When PbSiC2 (P3m1) is calculated with HSE, the calculated bandgap energy is 1.20 eV.
We ran GGA-PBEsol on Ba2ZrTiO6 (P4/mmm, #123) (initial structure: P4/mmm) and found that its calculated bandgap energy is 2.19 eV. When Ba2ZrTiO6 (alloy, Pm-3m) is measured, the band gap is 3.3 eV (diffuse reflectance).
We ran HSE on a 2D sheet of AsNbS4 and found that its calculated bandgap energy is 0.00 eV.
We ran DFT-LDA on WMoS4 (P-6m2, #187) and found that its calculated bandgap energy is 0.73 eV. Experimentally, WMoS4 (alloy, P63/mmc) has a band gap of 1.4 eV (photoluminescence at ambient conditions).
We ran GGA-PBEsol on MgCdTe2 (R3m, #160) and found that its calculated bandgap energy is 1.28 eV.
We ran r²SCAN+rVV10 on RuIrGeSi (P21, #4) and found that its calculated bandgap energy is 0.00 eV.
When ScAlN2 (P3m1, #156) (at the lattice parameters of InAlN2) is calculated with HSE, the calculated bandgap energy is 4.05 eV.
We ran GGA-PBE on Al6N5P (Cm, #8) (under biaxial strain of -1% in the (001) plane) and found that its calculated bandgap energy is 0.51 eV.
When K2Sn2H5Br (P4/mmm) (at 1 GPa) is calculated with GGA-PBE, the calculated bandgap energy is 0.00 eV.
We ran rev-vdW-DF2 on Ge2SSe (P21/m, #11) and found that its calculated bandgap energy is 0.92 eV. Measurements on Ge2SSe (alloy, Pnma) find a band gap of 1.38 eV (polarised absorption and photoreflectance).
We ran AM05 on thallium antimony sulfide (TlSbS2) (R-3m, #166) and found that its calculated bandgap energy is 0.15 eV. As measured, TlSbS2 (P-1) has a band gap of 1.56 eV (300 K, indirect, reflectivity).
When NbTa3Si4 (Pmmm, #47) (under 5 GPa) is calculated with GGA-PBEsol, the calculated bandgap energy is 0.00 eV.